Computed values

Formula	Symmetry	System	Functional	Remark	Result	experiment
orthorhombic NaBF₄	-	-	r²SCAN	-	formation energy -3.18 eV/atom	formation enthalpy = -1774 kJ/mol (single crystal, 298 K)
ordered Na₀.₅Li₀.₅Sn₂As₂	P2/m	+1.6% biaxial strain parallel to (001)	PBE	-	volume 26.0 Å³/atom	-
Hf₄Tl₃	P6/mmm	-	PET-OMat-S (machine-learned potential)	-	formation energy 0.20 eV/atom	-
Sn₄Hf₃GeN₈	Pm	+0.5% biaxial strain parallel to (100)	LDA	-	electron effective mass 0.47 m_e	-
GaB₂N₃	Imm2	-1.6% biaxial strain parallel to (001)	PET-OMAD-S (machine-learned potential)	-	volume 7.2 Å³/atom	-
ordered Mg₀.₅Zn₀.₅S₀.₇₅Se₀.₂₅	P3m1	-	HSE06+D3(BJ)	-	calculated band gap 3.24 eV	-
RhCoAl₂	P4/mmm	-	SCAN	doubtful: it includes the strain energy of another functional's geometry	formation energy -0.97 eV/atom	-
ZrNbSi₂	Pmc2₁	-	PBEsol	-	density of states within about 0.4 eV of the Fermi level 0.469 states/eV per atom	-
1T-PtS₂	-	at the lattice parameters of PtSe₂	MS2	-	calculated band gap 0.51 eV	unstrained PtS2 (P-3m1): band gap = 0.7 eV (powder, quoted from Hulliger)
Mn₂Fe₅Co	Amm2	-	MEAM (force field)	-	shear modulus (Hill average) 76.17 GPa; Young's modulus (Hill average) 199.1 GPa	-
VMoP2	P3m1	-	r²SCAN	-	density 6.250 g/cm³; mean distance to the nearest neighbour 2.405 Å; lattice constant a 3.188 Å; lattice constant c 12.61 Å; mean distance from the P site to its 6 nearest neighbours 2.424 Å	-
Si₃P₄	P6₃/m	at 3 GPa	HSE06+D3(BJ)	-	calculated band gap 0.60 eV	-
4H-ZnS	P6₃mc	P63mc before relaxation	PBEsol	without LO-TO splitting	highest zone-center phonon 338 cm-1	ZnS (F-43m): highest zone-centre phonon = 276.9 cm⁻¹ (inelastic neutron scattering at room temperature)
Co₂FeSi	Fm3̄m	-	PBE	-	lattice constant a 5.624 Å; density 7.535 g/cm³; mean distance to the nearest neighbour 2.435 Å	a = 5.64 Å (298 K)
Ba₂TiNbO₆	Fm3̄m	at 8 GPa	PET-OMAD-S (machine-learned potential)	-	volume 12.5 Å³/atom	-
TaNb₂P₃	P3̄m1	-	SevenNet-0 (machine-learned potential)	-	bulk modulus 155 GPa	-